{"formula": "Au7Cu2In2", "sg": "Immm, no. 71", "xc": "MACE-MPA-0 (machine-learned potential)", "formation enthalpy [eV atom⁻¹]": -0.09}
{"formula": "Al4InP2Sb3", "sg": "Imm2, no. 44", "case": "+1.5% uniaxial strain along [001], other dimensions held", "xc": "WC", "directionally averaged hole effective mass (harmonic mean) [m0]": 0.180}
{"formula": "Hf3TaAu8", "sg": "Immm", "xc": "DFT-r2SCAN", "calculated energy gap [eV]": 0.00}
{"formula": "AgCu4In4Pd3", "sg": "P3m1, no. 156", "xc": "DFT-r2SCAN", "remark": "doubtful: it includes the strain energy of another functional's geometry", "formation enthalpy [eV atom⁻¹]": -0.18}
{"formula": "MgS4Zn3", "sg": "P-43m, no. 215", "xc": "GW (G₀W₀@HSE06)", "calculated energy gap [eV]": 4.11, "measured": "Zn0.75Mg0.25S (alloy, P63mc): band gap 3.95 eV (film, 300 K, optical transmission)"}
{"formula": "AlGaLa2O6", "sg": "R-3, no. 148", "xc": "DFT-r2SCAN", "volume per atom [Å3/atom]": 11.3}
{"formula": "In2O8Zn5", "sg": "I-4m2, no. 119", "xc": "DFT-PBEsol", "formation enthalpy [eV atom⁻¹]": -1.38}
{"formula": "NiSi4Ta2Ti", "sg": "Pmm2, no. 25", "xc": "DFT-HSE06", "Debye temperature (elastic) [K]": 356.1}